Computed values

Within PBEsol, tetragonal BaCuO2SeSr (space group I4/mmm) is found to have a formation enthalpy of -1.85 eV atom⁻¹.
Within HSE06, orthorhombic As4In5P (space group Imm2) is found to have a CBM effective mass of 0.03 mₑ.
Within HSE06, tetragonal Hf2TaW3 (space group P4/mmm) is found to have a N(E) within ~0.2 eV of E_F of 1.053 states/eV per atom.
tetragonal Ag3RuSc4 (space group P4/mmm) was studied in r2SCAN, where its intrinsic resistivity at 300 K equals 18.8 μΩ cm.
CuAlBr4 (space group I-4) was studied in SOGGA (remark: doubtful), where its hole effective mass (harmonic mean over directions) equals 3.106 mₑ.
Within HSE06, rhombohedral Nb4Ti (space group R-3m) is found to have a B_0 of 167 GPa.
Within HSE06, tetragonal AuCaMgSi2 (space group I-4m2) is found to have a calculated bandgap energy of 0.00 eV.
When SiC (R3m) at ambient pressure is measured, the volume is 10.33 Å³/atom (diffraction). orthorhombic carborundum (SiC) (space group Imm2) (at 2 GPa) was studied in r2SCAN, where its volume equals 11.2 Å^3/atom.
BaMgPdZn (space group Cm) was studied in BEEF-vdW, where its N(E) within ~0.4 eV of E_F equals 0.560 states/eV per atom.
Ti3W5 (space group Im-3m) was studied in PET-OMAD-S (machine-learned potential), where its longitudinal sound speed in the polycrystalline material equals 4.370 km/s, its transverse sound velocity v_t of the polycrystalline aggregate equals 1.815 km/s and its Debye temperature derived from elastic moduli equals 245.1 K.
monoclinic K2MgS4Zr (space group P2/m) was studied in HSE06 (remark: without LO-TO splitting), where its highest optical phonon frequency at Γ equals 328 cm-1.
When MgSiO3 (R-3) is measured, the highest zone-centre phonon is 802 cm⁻¹ (powder, 293 K, Raman spectroscopy). MgSiO3 post-perovskite (space group Cmcm) was studied in PET-OMat-S (machine-learned potential) (remark: without LO-TO splitting), where its highest optical phonon frequency at Γ equals 786 cm-1.
monoclinic BiGaSe (space group P2_1/m) was studied in LDA (remark: doubtful: it includes the strain energy of another functional's geometry), where its formation enthalpy equals -0.24 eV atom⁻¹.
Measurements on CdTe (F-43m) find a volume of 34.01 Å³/atom (diffraction). Within r2SCAN, wurtzite cadmium(II) telluride is found to have a volume of 35.3 Å^3/atom.
Within r2SCAN, tetragonal BrCl4Cs2IS (space group I4mm) is found to have a calculated bandgap energy of 1.69 eV.
monoclinic BCuSeTe (space group Cc) was studied in HSE06, where its transverse sound velocity v_t of the polycrystalline aggregate equals 2.796 km/s and its Debye temperature derived from elastic moduli equals 345.1 K.
Within PET-OMat-S (machine-learned potential), tetragonal AgFeSb (space group P4/nmm) (remark: without LO-TO splitting) is found to have a highest optical phonon frequency at Γ of 218 cm-1.
monoclinic Ag2CoRhTe8 (space group C2/m) was studied in HSE06, where its volume equals 26.3 Å^3/atom.
Pt2CuAl (space group I4/mmm) was studied in HSE06, where its minimum optical phonon frequency ω_min at the Γ point (imaginary modes negative) equals 99.47 cm-1.
Within HSE06, tetragonal MoNbPd (space group P4/nmm) ((001) plane strained biaxially by +2%, remaining dimensions unchanged) is found to have a calculated bandgap energy of 0.00 eV.
wurtzite beryllium selenide ((11-20) plane strained biaxially by +3%, remaining dimensions unchanged) was studied in mBEEF, where its ΔE vs. the undeformed cell equals 18.17 meV per atom and its half-trace of the in-plane stress tensor (compression negative) equals 5.443 GPa.
orthorhombic Ni2W (space group Cmcm) was studied in PBEsol, where its volume equals 12.0 Å^3/atom.
tetragonal Ga2SeSi (space group I-42d) ((100) in-plane biaxial strain of -0.5%) was studied in PBEsol (remark: doubtful), where its low-frequency dielectric constant equals 16.3.
monoclinic AsBi3Sn2Zn2 (space group C2) was studied in WC, where its N(E) within ~0.2 eV of E_F equals 0.073 states/eV per atom.
Pb4Cd2Se5S (space group C2/m) was studied in PBEsol (remark: doubtful: it relaxed to a cell whose proportions differ from the given one's by over 8%), where its formation enthalpy equals -0.51 eV atom⁻¹.
Within PBEsol, monoclinic Cu2EuSn2 (space group C2/m) is found to have a N(E) within ~0.2 eV of E_F of 1.372 states/eV per atom, a spin polarisation of the electronic states near the Fermi level of 71.78 % and a maximum atom-resolved spin moment of 6.744 Bohr magnetons.
CsKSb2O4 (space group C2) was studied in HSE06, where its calculated density equals 4.201 g/cm3, its nearest-neighbor distance averaged over all atoms equals 2.175 Å, its lattice parameter a equals 7.910 Å, its cell length b equals 10.49 Å, its c equals 5.540 Å and its cell angle beta (conventional cell) equals 124.4 degrees.
orthorhombic MgSTe3Zn3 (space group Amm2) was studied in r2SCAN, where its volume equals 27.4 Å^3/atom.
Ca3S2BrCl (space group Cm) was studied in PET-OMat-S (machine-learned potential), where its minimum optical phonon frequency ω_min at the Γ point (imaginary modes negative) equals 77.34 cm-1.
Within rev-vdW-DF2, orthorhombic Cd2MgS6Zn3 (space group Pmm2) (remark: doubtful: it includes the strain energy of another functional's geometry) is found to have a formation enthalpy of -0.93 eV atom⁻¹.
Within r2SCAN, InAl2N3 (space group P-3m1) (at 1.5 GPa) (remark: without LO-TO splitting) is found to have a highest optical phonon frequency at Γ of 734 cm-1.
Within PBEsol, Ta3NbC2N2 (space group Pmm2) is found to have a Debye temperature derived from elastic moduli of 580.4 K.